First-principles data

1. SnSi3 (P-4m2), +0.75% uniaxial strain along [110]: revPBE V/N 24.3 Å^3/atom
2. ilmenite-type zinc metagermanate (#148), -2% uniaxial strain along [1-100]: DFT (PBE) V/N 10.3 Å^3/atom
3. PtNiGeSi (#31), +1.6% uniaxial strain along [001]: CHGNet 0.3.0 (machine-learned potential) V/N 14.6 Å^3/atom
4. ZrNbW$_{2}$N$_{4}$ (#25): DFT (PBEsol) V/N 10.5 Å^3/atom
5. In2Ga3P2As3 (Cm), +1% biaxial strain in the (010) plane: MACE-MPA-0 (machine-learned potential) V/N 25.1 Å^3/atom
6. ordered RuCo$_{2}$In$_{0.5}$Al$_{0.5}$ (#166): DFT (PBE) V/N 13.3 Å^3/atom
7. rutile TiO2 (P42/mnm), +1% uniaxial strain along [100]: PET-OMat-S (machine-learned potential) V/N 10.7 Å^3/atom [measured: unstrained TiO2 (P42/mnm): volume = 10.39 Å³/atom (300 K, diffraction)]
8. L12-ordered Fe$_{3}$Pt: CHGNet 0.3.0 (machine-learned potential) V/N 13.0 Å^3/atom [measured: volume = 12.97 Å³/atom (diffraction)]
9. H$_{2}$CoO$_{2}$ (#164), +1.6% biaxial strain in the (0001) plane: optB88-vdW V/N 7.9 Å^3/atom
10. InCuO (C2/c), at 2.5 GPa: r2SCAN meta-GGA V/N 17.2 Å^3/atom
11. TiPdSi (#216): DFT (PBE) V/N 17.0 Å^3/atom
12. AgCl (P63/mmc): r2SCAN meta-GGA V/N 25.3 Å^3/atom [measured: AgCl (Fm-3m): volume = 21.33 Å³/atom (diffraction)]
13. gallium tantalate (#152): DFT-LDA V/N 16.9 Å^3/atom
14. RuMnPtNi (Pmmm): DFT (PBE) V/N 13.3 Å^3/atom
15. ordered Ge$_{0.125}$Si$_{0.875}$ (#160): Tersoff (force field) V/N 20.3 Å^3/atom
16. lutetium scandate (#140): r2SCAN meta-GGA V/N 12.1 Å^3/atom
17. CaTlAlN$_{2}$ (#8): DFT (PBEsol) V/N 14.4 Å^3/atom
18. KLaSn2O6 (P4/mmm): PET-OMat-S (machine-learned potential) V/N 13.9 Å^3/atom
19. yttrium nickel borocarbide (#139), at 15 GPa: r2SCAN meta-GGA V/N 10.0 Å^3/atom
20. Nb$_{2}$CN (#166), -0.8% uniaxial strain along [0001]: PET-MAD-S 1.6 (machine-learned potential) V/N 11.2 Å^3/atom
21. LaY$_{2}$ScO$_{6}$ (#146), -1% uniaxial strain along [11-20]: DFT (PBE) V/N 14.4 Å^3/atom
22. MgSnS$_{2}$ (#99): rev-vdW-DF2 (remark: doubtful) V/N 24.5 Å^3/atom
23. ordered Hg$_{0.25}$Zn$_{0.75}$S (#115): DFT (PBEsol) V/N 20.6 Å^3/atom
24. PdPb2 (I4/mcm): r2SCAN meta-GGA V/N 23.7 Å^3/atom [measured: volume = 22.95 Å³/atom (diffraction)]